crystal; space group; system; theory; remark; result; experiment
Si₇C; I4̄2m, No. 121; neutral silicon vacancy (site 1 of 3), calculated in a cell of 32 atoms; DD-RSH-CAM; -; "computed widest band gap in the vicinity of the Fermi level 0.450 eV; computed HOMO-LUMO gap 0.000 eV"; -
wolframite-type GaTaO4; P2/c; Cr substituting for Ta, 1 in 8; DFT (PBEsol); doubtful; computed widest band gap in the vicinity of the Fermi level 1.282 eV; undoped GaTaO4 (P2/c): band gap 4.61 eV (powder, diffuse reflectance)
ordered In₀.₂Al₀.₈N; I4̄, No. 82; carbon at the nitrogen position (next to 3 Al and 1 In), 1 out of 20; HSE06 hybrid DFT; doubtful: the cell isn't fully relaxed; "computed widest band gap in the vicinity of the Fermi level 2.019 eV; computed HOMO-LUMO gap 1.431 eV; net spin magnetic moment per cell 1 Bohr magnetons; highest spin magnetic moment among all atomic sites 0.420 Bohr magnetons"; In0.2Al0.8N (alloy, P63mc): band gap 4.44 eV (film, in the basal plane, 300 K, spectroscopic ellipsometry)
zircon-type HfSiO₄; -; magnesium at the silicon position, 1 out of 6; r2SCAN meta-GGA; -; "computed widest band gap in the vicinity of the Fermi level 5.382 eV; computed HOMO-LUMO gap 0.000 eV"; undoped HfSiO4 (amorphous): band gap 6.0 eV
In₂HgCu₂S₅; P1, No. 1; -; LC-ωPBE+SOC; -; "computed widest band gap in the vicinity of the Fermi level 5.570 eV; computed HOMO-LUMO gap 5.570 eV"; -
Pb₇S₂Te₅; P1̄, No. 2; aluminum at the lead position (next to 6 Te), 1 out of 14; r2SCAN meta-GGA; -; "computed widest band gap in the vicinity of the Fermi level 0.745 eV; computed HOMO-LUMO gap 0.000 eV"; -
PtSnSe₄; C2/m, No. 12; arsenic at the selenium position (next to 2 Pt and 1 Sn), 1 out of 24; DFT-LDA; -; "computed widest band gap in the vicinity of the Fermi level 0.339 eV; computed HOMO-LUMO gap 0.000 eV"; -
ScSbNi₂O₆; R3, No. 146; germanium at the nickel position (site 2 of 2), 1 out of 8; HSE06 hybrid DFT; -; "computed widest band gap in the vicinity of the Fermi level 2.874 eV; computed HOMO-LUMO gap 2.874 eV; net spin magnetic moment per cell 2 Bohr magnetons; highest spin magnetic moment among all atomic sites 1.707 Bohr magnetons"; -
ZnCd₅S₅Te; P3m1, No. 156; neutral zinc interstitial, calculated in a cell of 36 atoms; B3PW91; -; "computed widest band gap in the vicinity of the Fermi level 1.094 eV; computed HOMO-LUMO gap 1.094 eV"; -
α-MoO₃; -; lithium at the molybdenum position, Li doping level: 25%; rVV10; -; "computed widest band gap in the vicinity of the Fermi level 0.707 eV; computed HOMO-LUMO gap 0.707 eV"; undoped MoO3 (orthorhombic alpha-MoO3, Pnma): band gap 3.2 eV
rorisite (CaFCl); -; neutral chlorine vacancy, calculated in a cell of 48 atoms; HSE06 hybrid DFT; -; "computed widest band gap in the vicinity of the Fermi level 5.101 eV; computed HOMO-LUMO gap 1.377 eV; net spin magnetic moment per cell 1 Bohr magnetons; highest spin magnetic moment among all atomic sites 0.019 Bohr magnetons"; -
wolframite-type NbScO₄; P2/c, No. 13; -; GAM; -; "computed widest band gap in the vicinity of the Fermi level 3.514 eV; computed HOMO-LUMO gap 3.514 eV"; band gap 4.8 eV (monoclinic wolframite-type, powder, UV-vis diffuse reflectance)
Ga₂In₂As₃Sb; Fmm2, No. 42; -; HSE06 hybrid DFT; -; "computed widest band gap in the vicinity of the Fermi level 0.398 eV; computed HOMO-LUMO gap 0.398 eV"; -
beta-CuI; P3̄m1, No. 164; tellurium at the iodine position, 1 out of 18; B3LYP; doubtful: the k-mesh, or the interpolation on it, may be too coarse; computed widest band gap in the vicinity of the Fermi level 2.118 eV; undoped CuI (F-43m): band gap 3.1 eV (approximate value)
wurtz-stannite ZnCu₂SiS₄; -; lead at the zinc position, 1 out of 4; SCAN+rVV10; -; "computed widest band gap in the vicinity of the Fermi level 1.698 eV; computed HOMO-LUMO gap 1.698 eV"; undoped ZnCu2SiS4 (orthorhombic, wurtzite-derived, Pmn21): band gap 3.25 eV
CoLiC₄O₄; P4̄3m, No. 215; boron at the carbon position, B doping level: 25%; sX-LDA; doubtful; computed widest band gap in the vicinity of the Fermi level 1.809 eV; -
NaLaTi2O6; R3; -; r2SCAN meta-GGA; -; "computed widest band gap in the vicinity of the Fermi level 2.717 eV; computed HOMO-LUMO gap 2.717 eV"; -
NaBS₂; R3̄c, No. 167; oxygen at the sulfur position (2-fold site), 1 out of 24; r²SCAN+D3(BJ); -; "computed widest band gap in the vicinity of the Fermi level 2.805 eV; computed HOMO-LUMO gap 2.805 eV"; -
Zn₂RbBO₃Br₂; R32, No. 155; neutral boron vacancy, calculated in a cell of 36 atoms; HSE06 hybrid DFT; -; "computed widest band gap in the vicinity of the Fermi level 2.818 eV; computed HOMO-LUMO gap 2.818 eV; net spin magnetic moment per cell 3 Bohr magnetons; highest spin magnetic moment among all atomic sites 0.881 Bohr magnetons"; undoped Zn2RbBO3Br2 (R32): optical gap 5.79 eV (UV absorption edge)
Cu₃Na₂KP₂; R3̄m, No. 166; neutral phosphorus vacancy, calculated in a cell of 32 atoms; HSE06 hybrid DFT; -; "computed widest band gap in the vicinity of the Fermi level 1.272 eV; computed HOMO-LUMO gap 0.000 eV"; -
MgBa₂F₆; P3̄m1, No. 164; neutral oxygen interstitial, calculated in a cell of 27 atoms; M06-HF; -; "computed widest band gap in the vicinity of the Fermi level 15.95 eV; computed HOMO-LUMO gap 15.95 eV"; -
BeLi₂SiTe₄; I4̄, No. 82; boron at the beryllium position, 1 out of 4; HSE06 hybrid DFT; -; "computed widest band gap in the vicinity of the Fermi level 1.945 eV; computed HOMO-LUMO gap 0.000 eV"; -
Bi2Ge3O9; P63/m; Se substituting for Ge, 1 in 6; evGW0@r²SCAN; -; "computed widest band gap in the vicinity of the Fermi level 4.771 eV; computed HOMO-LUMO gap 4.771 eV"; -
CdHg2S2Se; C2; -; HISS; -; "computed widest band gap in the vicinity of the Fermi level 2.096 eV; computed HOMO-LUMO gap 2.096 eV"; -
cubic CaSiO3 perovskite; Pm-3m; Sn substituting for Si, 1 in 8; HSE06 hybrid DFT; -; "computed widest band gap in the vicinity of the Fermi level 5.338 eV; computed HOMO-LUMO gap 5.338 eV"; -
TiCu₂Li₂S₄; I4̄2m, No. 121; neutral copper vacancy, calculated in a cell of 36 atoms; HSE06 hybrid DFT; -; "computed widest band gap in the vicinity of the Fermi level 2.364 eV; computed HOMO-LUMO gap 0.000 eV"; -
IrCsS₂; P6₃/mmc, No. 194; chlorine at the sulfur position, 1 out of 16; HSE06 hybrid DFT; -; "computed widest band gap in the vicinity of the Fermi level 1.683 eV; computed HOMO-LUMO gap 0.000 eV"; -
fergusonite NbYO₄; -; lead at the yttrium position, 1 out of 4; r2SCAN meta-GGA; -; "computed widest band gap in the vicinity of the Fermi level 2.556 eV; computed HOMO-LUMO gap 0.000 eV"; undoped NbYO4 (C2/c): band gap 4.4 eV (transmittance)
BaB₂GeO₆; R3̄, No. 148; aluminum at the boron position, Al doping level: 7.14%; HSE06 hybrid DFT; -; "computed widest band gap in the vicinity of the Fermi level 5.995 eV; computed HOMO-LUMO gap 5.995 eV"; -
MoWSe₃Te; Pmm2, No. 25; -; DD-RSH-CAM; -; "computed widest band gap in the vicinity of the Fermi level 0.981 eV; computed HOMO-LUMO gap 0.981 eV"; -
HgCuAgSiSe₄; I4̄, No. 82; zinc at the mercury position, 1 out of 4; HISS; -; "computed widest band gap in the vicinity of the Fermi level 1.539 eV; computed HOMO-LUMO gap 1.539 eV"; -
FrPbF3; R3c; Sn substituting for Pb, 1 in 6; HSE06 hybrid DFT; -; "computed widest band gap in the vicinity of the Fermi level 4.406 eV; computed HOMO-LUMO gap 4.406 eV"; -